According to DFT-LDA, MoWB4 (space group R3m, no. 160) (superlattice, 1/1 stacking) has a density of states N(E) averaged over approximately EF ± 0.4 eV of 0.292 states/eV per atom.

At the r2SCAN meta-GGA level, LaGaTeSe (space group Pm, no. 6) (superlattice, 2/2 stacking) shows an onset energy of strong light absorption (abs. coeff. 10/μm) of 1.954 eV, an optical reflectivity at a wavelength of 589 nm of 43.42 %, a n(589 nm) of 4.684, an imaginary part of the refractive index at 589 nm of 0.900, a n(193 nm) of 1.260 and an imaginary part of the refractive index at 193 nm of 2.327.

According to PBEsol+DMFT, RhCu3 (space group I4/mmm, no. 139) has a largest lasting magnetic moment of any d shell in the paramagnetic regime of 0.136 μ_B, a maximum equal-time d-shell moment of 1.111 μ_B and a quasiparticle mass enhancement of 1.149.

At the HISS level, SrCaGe2O6 (space group P4/mmm, no. 123) (superlattice, 1/1 stacking) (remark: doubtful) shows a hole effective mass mh* harmonically averaged over directions of 0.913 m_0.

At the PBEsol+DMFT level, FeCo3Al2 (space group P4/mmm, no. 123) shows a largest lasting magnetic moment of any d shell in the paramagnetic regime of 2.513 μ_B and a maximum equal-time d-shell moment of 2.742 μ_B.

According to DFT (PBEsol), Mn2Co2SiGe (space group P-6m2, no. 187) (superlattice, 1/1 stacking) has an arithmetic mean of the Voigt and Reuss shear moduli of 83.11 GPa, a Hill-averaged Young's modulus of 219.8 GPa, an ω_max(Γ) of the simulation cell of 383.4 1/cm, a Poisson's ratio (Hill) of 0.322, a longitudinal wave velocity of the polycrystalline aggregate of 6.275 km/s and a polycrystalline shear wave velocity of 3.213 km/s.

According to DFT (PBEsol), Ag2SiSTe2 (space group Cmc21, no. 36) has a V/N of 25.9 A^3/atom.

At the HSE06 hybrid DFT level, CdTiAlGa (space group Pmmm) (1 + 1 superlattice) shows a density of states N(E) averaged over approximately EF ± 0.4 eV of 0.274 states/eV per atom, an arithmetic mean of the Voigt and Reuss shear moduli of 63.54 GPa, a Hill-averaged Young's modulus of 158.3 GPa, an ω_max(Γ) of the simulation cell of 293.3 1/cm, a Poisson's ratio (Hill) of 0.246 and a longitudinal wave velocity of the polycrystalline aggregate of 5.441 km/s.

At the DFT (PBEsol) level, Lu6InPbC2 (space group P4/mmm, no. 123) (superlattice, 1/1 stacking) shows a ΔHf of -0.61 eV/atom.

At the r2SCAN meta-GGA level, IrNi3 (space group Imm2, no. 44) shows a net magnetic moment μ of 0.64 μ_B/atom.

At the DFT-LDA level, B2AsP (space group P-4m2, no. 115) (superlattice, 1/1 stacking) shows an average electron effective mass of 0.33 m_0.

According to HSE06 hybrid DFT, Mo2SiP (space group P21/c) (2 + 2 superlattice) has a computed VBM–CBM gap of 0.00 eV.

At the HSE06+D3 level, In2SeSH2 (space group Pm) (2 + 2 superlattice) shows a hole effective mass mh* harmonically averaged over directions of 2.661 m_0.

At the SevenNet-0 (machine-learned potential) level, Co4Pt2Cu3Ni3 (space group Pmc21, no. 26) (superlattice, 2/2 stacking) shows a ΔHf of 0.02 eV/atom.

According to BEEF-vdW, La2MnRh2 (space group Immm, no. 71) has a density of states N(E) averaged over approximately EF ± 0.4 eV of 0.847 states/eV per atom, a spin polarisation of the electronic states near the Fermi level of -29.89 % and a largest atomic spin magnetic moment of 3.626 μ_B.

According to SOGGA, LuCuSi (space group P63/mmc) has a V/N of 16.8 A^3/atom. Experiment gives LuCuSi (P63/mmc) a volume of 17.33 Å³/atom (diffraction).

According to r2SCAN meta-GGA, ZrPdCuIn (space group P42/mmc, no. 131) has a V/N of 17.2 A^3/atom.

According to DFT (PBEsol), Ba2ScBiN6 (space group P4/mmm, no. 123) (superlattice, 2/2 stacking) has a V/N of 15.8 A^3/atom.

At the DFT (PBEsol) level, ReAuGa2 (space group Pmma, no. 51) shows a density of states N(E) averaged over approximately EF ± 0.4 eV of 0.449 states/eV per atom.

According to HSE06 hybrid DFT, GdLuO3 (space group P-3m1, no. 164) (superlattice, 2/2 stacking) has a net magnetic moment μ of 1.40 μ_B/atom.

At the PET-OMat-S (machine-learned potential) level, Co2TiSi2 (space group I4/mmm, no. 139) shows a single-crystal elastic constant C44 of 70.12 GPa, an ω_max(Γ) of the simulation cell of 527.7 1/cm, a Poisson's ratio (Hill) of 0.312, a longitudinal wave velocity of the polycrystalline aggregate of 6.907 km/s, a polycrystalline shear wave velocity of 3.607 km/s and a θD from elastic constants of 513.0 K.

According to r2SCAN+D3(BJ), a two-dimensional crystal of Po3Bi2 (double layer, interlayer rotation 180°, Po over a subsurface Po site) has an adhesion energy between the two layers of 0.379 J m⁻².

According to DFT (PBEsol), Mg2CoCd3 (space group R-3m, no. 166) has a ΔHf of 0.06 eV/atom.

At the WC level, Ni2GaSnAl (space group P2/m, no. 10) (superlattice, 1/1 stacking) shows a computed VBM–CBM gap of 0.00 eV.